Simulation summary

AgTlMnTe2 (F222, No. 22), at 1 GPa | r²SCAN | maximum site-projected spin moment 4.255 Bohr magnetons
TaCrSi3C5 (P3m1, No. 156) | MVS | average DOS within approximately ±0.2 eV of the Fermi level 0.238 states/eV per atom | DOS spin polarization near EF -30.49 % | maximum site-projected spin moment 2.369 Bohr magnetons
TaW2ReS8 (Cm, No. 8), -1% uniaxial strain along [001] | r²SCAN+D3(BJ) | first-shell S bond distance (max.) 2.439 angstrom | mean strain normal to the load axis 0.200 %
MnFe5PtCo (Amm2, No. 38), at 7.5 GPa | PET-OMat-S (machine-learned potential) | volume per atom 11 Å3/atom
W3Si4 (I4/mmm, No. 139) | HSE | formation enthalpy -0.3 eV atom⁻¹
PtNi6Au (P4/mmm) | SOGGA | total magnetic moment per atom 0.5 μB/atom
Ta2NbSbO10 (Pm, No. 6), +4.5% biaxial strain in the (010) plane, other dimensions held | GGA-PBEsol (remark: doubtful) | mh* (harmonic average over directions) 5.598 m_0
Ti2Ag (I4/mmm, No. 139) | r²SCAN+D3(BJ) | average DOS within approximately ±0.2 eV of the Fermi level 0.587 states/eV per atom | ⟨vF⟩ 3.712 10⁵ m/s
PtSeTe (P63mc) | r²SCAN+D3(BJ) | average DOS within approximately ±0.2 eV of the Fermi level 0.548 states/eV per atom
Co7Ni2Cu (P3m1, No. 156) | SevenNet-l3i5 (machine-learned potential) | Hill shear modulus 67.18 GPa | Hill Young's modulus EH 178.3 GPa | elastic stiffness c11 263.9 GPa | elastic stiffness c12 150.1 GPa | elastic stiffness c13 95.18 GPa | elastic stiffness c33 337.0 GPa
Ru6Cd5P (Immm), at 20 GPa | r²SCAN | cell length a 4.266 angstrom | lattice constant b 6.402 angstrom | unit-cell parameter c 12.68 angstrom | calculated density 11.50 g/cm³ | average distance from each atom to its closest neighbor 2.499 angstrom | minimum distance from Cd to its nearest neighbors 2.592 angstrom
BaIr (Cmcm) | r²SCAN (remark: doubtful) | ⟨vF⟩ 4.084 10⁵ m/s
inverse Heusler Mn2CoSi | GGA-PBEsol | K0 246 GPa
Ba2WO5 (Pnma), +1% biaxial strain in the (001) plane | HSE | computed minimum direct band gap 4.370 eV | energy relative to the unstrained structure 0.991 meV per atom | mean in-plane normal stress in the tension-positive convention 1.292 GPa; vs experiment: unstrained Ba2WO5 (Pnma): band gap = 3.9 eV (powder, UV-vis diffuse reflectance)
TiSe (Pnma), -2.4% biaxial strain in the (001) plane | r²SCAN | first-shell Ti bond distance (max.) 2.958 angstrom | (001) out-of-plane strain 2.120 %
YFeIn (C2/m, No. 12), at 4 GPa | MACE-MPA-0 (machine-learned potential) | volume per atom 21 Å3/atom
VCoSi (Pnma, No. 62), +2% biaxial strain in the (010) plane | MACE-MPA-0 (machine-learned potential) | energy relative to the unstrained structure 5.583 meV per atom | mean in-plane normal stress in the tension-positive convention 3.370 GPa
VRh3 (P6_3/mmc, No. 194) | SevenNet-l3i5 (machine-learned potential) | volume per atom 14 Å3/atom; vs experiment: VRh3 (Pm-3m): volume = 13.55 Å³/atom (diffraction)
SrAu2Se2 (C2/c) | mTASK | mh* (harmonic average over directions) 0.955 m_0
BaSrAg2Te2F2 (P4mm) | GGA-PBEsol | me* 0.22 m_0
Pb5MgSe6 (C2/m, No. 12) | GFN1-xTB (tight binding) | Hill shear modulus 39.15 GPa | Hill Young's modulus EH 101.6 GPa | Voigt-Reuss-Hill Poisson ratio ν_VRH 0.298 | aggregate compressional wave velocity VP 4.001 km s⁻¹ | isotropic aggregate VS 2.148 km s⁻¹ | ΘD (elastic) 244.1 K
In7GaSe4S4 (P3m1, No. 156), +1.5% uniaxial strain along [0001] | PET-OMat-S+D3(BJ) (machine-learned potential) | energy relative to the unstrained structure 0.640 meV per atom | uniaxial stress (tension positive) 0.473 GPa
ZrRu5Si4 (P4/mmm), +3.38% shear strain between [001] and [100] | HSE | average DOS within approximately ±0.2 eV of the Fermi level 0.273 states/eV per atom | energy relative to the unstrained structure -0.044 meV per atom | shear stress τ 0.471 GPa
TaNi3 (P6_3/mmc, No. 194) | GGA-PBEsol | formation enthalpy -0.4 eV atom⁻¹